First-principles data

We ran DFT (PBEsol) on ZrMoGe in No. 139 and found that its density ρ is 8.31 g/cm^3 and its D(EF) is 0.57 per eV per atom.
When CdTeO₃ (cadmium tellurite) in No. 61 is calculated with r2SCAN+rVV10, the atomic volume is 16.2 A^3/atom. In experiments on CdTeO3 (Pnma), the volume is 14.95 Å³/atom (293 K, diffraction).
We ran hybrid DFT (HSE06) on NaSi2P3 in Cmc21 and found that its atomic volume is 20.8 A^3/atom.
When Cs₆K₄Pd₃Pt₂C₁₀ in No. 12 is calculated with DFT (r2SCAN), the atomic volume is 27.1 A^3/atom.